DFT results

compound, symmetry, case, functional, volume per atom [Å³ per atom], experimental value
solid hydrogen peroxide (HO), P41212, at 4 GPa, MACE-MPA-0+D3(BJ) (machine-learned potential), 7.4, HO (P41212) at ambient pressure: volume = 8.24 Å³/atom (diffraction)
Pb3CdSnS5, R3m, -, r2SCAN+rVV10, 24.5, -